{"compound": "BaO", "space_group": "F-43m, cubic", "measured": "BaO (rocksalt, Fm-3m): static permittivity = 34", "method": "DFT (LDA)", "low-frequency dielectric constant": 9.2}
{"compound": "InZnAgTe2Se", "space_group": "P1, triclinic", "method": "PET-OMAD-S (machine-learned potential)", "ΔH_f [eV atom⁻¹]": -0.32}
{"compound": "ZrV2C2", "space_group": "R-3m", "system": "on the lattice of TaV2C2", "method": "DFT (LDA)", "electronic DOS in a window of about ±0.2 eV centered on the Fermi energy [states/eV per atom]": 0.517}
{"compound": "face-centered cubic Au", "system": "+1.5% uniaxial strain along [111]", "measured": "unstrained Au (fcc, Fm-3m): a = 4.079 Å (298 K, X-ray diffraction), density = 19.28 g/cm³", "method": "DFT-r2SCAN", "unit-cell edge length a [Å]": 4.126, "ρ_calc [g/cc]": 18.63, "mean distance to the closest neighbouring atom [Å]": 2.897, "minimum first-shell coordination distance d_min of Au [Å]": 2.897, "longest Au–X distance (X = first-shell neighbor) [Å]": 2.938}
{"compound": "AlB2PAs2", "space_group": "Imm2, orthorhombic", "system": "+3.6% uniaxial strain along [010]", "method": "DFT-r2SCAN", "atomic volume [Å3/atom]": 16.1}
{"compound": "Al6P2As3Sb", "space_group": "P-4m2, tetragonal", "method": "GFN1-xTB (tight binding)", "remark": "without LO-TO splitting", "maximum zone-center phonon frequency (no LO-TO splitting) [cm-1]": 419}
{"compound": "CdGeN2", "space_group": "I-4m2, tetragonal", "method": "DFT-HSE06", "ΔH_f [eV atom⁻¹]": 0.90}
{"compound": "xenotime-type LuPO4", "measured": "optical gap = 8.6 eV (host exciton creation energy)", "method": "DFT-HSE06", "theoretical minimum direct energy gap [eV]": 8.033}
{"compound": "SnO2", "space_group": "P1, triclinic", "measured": "SnO2 (rutile, P42/mnm): highest zone-centre phonon = 782 cm⁻¹ (single crystal, B2g, Raman active)", "method": "DFT-PBEsol", "remark": "without LO-TO splitting", "maximum zone-center phonon frequency (no LO-TO splitting) [cm-1]": 839}
{"compound": "corundum-type In2S3", "measured": "In2S3 (β, I41/amd): smallest direct gap = 2.0 eV (300 K, optical)", "method": "GW (G0W0@r2SCAN)", "theoretical minimum direct energy gap [eV]": 1.635}
{"compound": "GaIn2Ir3Hf3Mg3", "space_group": "Imm2, orthorhombic", "method": "DFT-r2SCAN", "remark": "doubtful", "effective mass of electrons [m₀]": 1.06}
{"compound": "TiLuN2", "space_group": "R-3m, rhombohedral", "system": "on the lattice of YTiN2", "method": "DFT-r2SCAN", "basal-plane ρλ [10⁻¹⁶ Ω m²]": 10.92, "ρ_0λ along c [10⁻¹⁶ Ω m²]": 10.59}